We ran GGA-PBEsol on trigonal SrGaSiH (P3m1) (under biaxial strain of +2% in the (0001) plane, other dimensions fixed) and found that its computed direct gap E_g,dir is 0.750 eV. We ran GW (G₀W₀@PBE) on tetragonal AlB₂As₃ (I4̄m2) and found that its computed direct gap E_g,dir is 1.362 eV. We ran LDA on cubic Cs₂AgBiCl₆ and found that its computed direct gap E_g,dir is 2.573 eV. We ran HSE06@PBE on Al3SbAs2 (I-4m2) and found that its computed direct gap E_g,dir is 1.883 eV. We ran GLLB-SC on tetragonal MgCdSe₂ (P4̄m2) and found that its computed direct gap E_g,dir is 2.969 eV. In the lab, AgI (wurtzite, P63mc) at ambient pressure shows a band gap of 2.8 eV (300 K). We ran GFN1-xTB (tight binding) on iodargyrite (AgI) (pressurized to 4 GPa) and found that its computed direct gap E_g,dir is 2.639 eV. We ran GGA-PBEsol on hexagonal La2O2S (P-3m1) (at 4 GPa) and found that its computed direct gap E_g,dir is 3.288 eV. We ran WC on cubic perovskite CsHgF₃ (Pm3̄m) and found that its computed direct gap E_g,dir is 2.839 eV. In experiments on unstrained ZnO (wurtzite, P63mc), the band gap is 3.2 eV. When ZnO (+0.8% (0001) biaxial strain) is calculated with GLLB-SC, the computed direct gap E_g,dir is 2.337 eV. When AlB2N2P (I-4m2) (-2.4% biaxial strain in the (001) plane) is calculated with HSE06@PBE, the computed direct gap E_g,dir is 2.070 eV. In experiments on MgGeN2 (Pna21), the band gap is 4.28 eV (film, optical transmittance). When rhombohedral MgGeN₂ (R3̄m) is calculated with GGA-PBEsol, the computed direct gap E_g,dir is 2.816 eV. When zinc-blende SiGe (-1% (001) biaxial strain) is calculated with BLYP, the computed direct gap E_g,dir is 0.821 eV. When cubic Rb₂SiF₆ (Fm3̄m) is calculated with GGA-PBEsol, the computed direct gap E_g,dir is 7.274 eV. In the lab, Ga0.5In0.5P (alloy, F-43m) shows a band gap of 1.85 eV (direct). When InGaP2 (P3m1) is calculated with GGA-PBEsol, the computed direct gap E_g,dir is 0.607 eV. We ran GW (G₀W₀@PBE) on alpha-LiAlO₂ and found that its computed direct gap E_g,dir is 9.326 eV. Measurements on Li3Sb (Fm-3m) find a smallest direct gap of 3.1 eV (film, optical). We ran PBE0@PBE on Li3Sb (Fm-3m) (+1.6% uniaxial strain along [110]) and found that its computed direct gap E_g,dir is 3.674 eV. In the lab, unstrained BeTe (F-43m) shows a smallest direct gap of 4.1 eV (298 K). When B3 BeTe (+1.2% (110) biaxial strain) is calculated with GW (G₀W₀@PBE), the computed direct gap E_g,dir is 4.459 eV. As measured, unstrained LiF (Fm-3m) has a band gap of 14.2 eV. We ran SCAN on LiF (+1% (111) biaxial strain) and found that its computed direct gap E_g,dir is 9.902 eV. In experiments on unstrained AlP (F-43m), the smallest direct gap is 3.6 eV (298 K, at zone centre). We ran LDA on B3 AlP (+1.6% (110) biaxial strain) and found that its computed direct gap E_g,dir is 2.877 eV. When Cd2ZnSe3 (alloy, P63mc) is measured, the band gap is 1.99 eV (295 K, photoluminescence). When tetragonal Cd₂ZnSe₃ (I4̄m2) is calculated with HSE06@PBE, the computed direct gap E_g,dir is 1.595 eV. When Zn2STe (P-4m2) is calculated with HSE06@PBE, the computed direct gap E_g,dir is 1.823 eV. In the lab, BAs (F-43m) shows a smallest direct gap of 4.12 eV (298 K, ellipsometry). When cubic BAs (F-43m) is calculated with GW (G₀W₀@PBE), the computed direct gap E_g,dir is 4.116 eV. When trigonal ScAlN₂ (P3m1) is calculated with AM05, the computed direct gap E_g,dir is 3.242 eV. In the lab, ZnSe (F-43m) shows a band gap of 2.6 eV (cubic). When zinc-blende ZnSe (F-43m) is calculated with GW (G₀W₀@PBE), the computed direct gap E_g,dir is 2.405 eV. We ran LDA (VWN) on orthorhombic SiS₂ (Ibam) (-1.2% (100) biaxial strain) and found that its computed direct gap E_g,dir is 2.736 eV. When rhombohedral BaCO₃ (R3m) is calculated with GW (G₀W₀@PBE), the computed direct gap E_g,dir is 7.312 eV. Measurements on GaP0.5As0.5 (alloy, F-43m) find a smallest direct gap of 2.04 eV (polycrystal, 1e+17 carriers per cm³, 300 K, electroreflectance). When CuAu-ordered Ga₂PAs is calculated with PBE0@PBE, the computed direct gap E_g,dir is 2.606 eV. When tetragonal CdZn₂SeTe₂ (I4̄m2) is calculated with HSE06@PBE, the computed direct gap E_g,dir is 1.673 eV. Experimentally, unstrained BaF2 (Fm-3m) has a smallest direct gap of 11.0 eV (far-UV reflectance). We ran GLLB-SC on BaF2 (Fm-3m) (on the lattice of PbF2) and found that its computed direct gap E_g,dir is 12.56 eV. As measured, BN (hexagonal (layered), P63/mmc) has a smallest direct gap of 6.42 eV (film, 300 K, photocurrent excitation spectroscopy). When cubic BN (+1% (111) biaxial strain) is calculated with GW (G₀W₀@PBEsol), the computed direct gap E_g,dir is 10.83 eV. We ran HSE06 on brucite (MgH₂O₂) (ε_[112̄0] = -0.5%, uniaxial) and found that its computed direct gap E_g,dir is 6.416 eV. When delafossite CuAlO2 (R-3m) (+1% biaxial strain in the (0001) plane, other dimensions held) is calculated with GGA-PBEsol, the computed direct gap E_g,dir is 2.521 eV.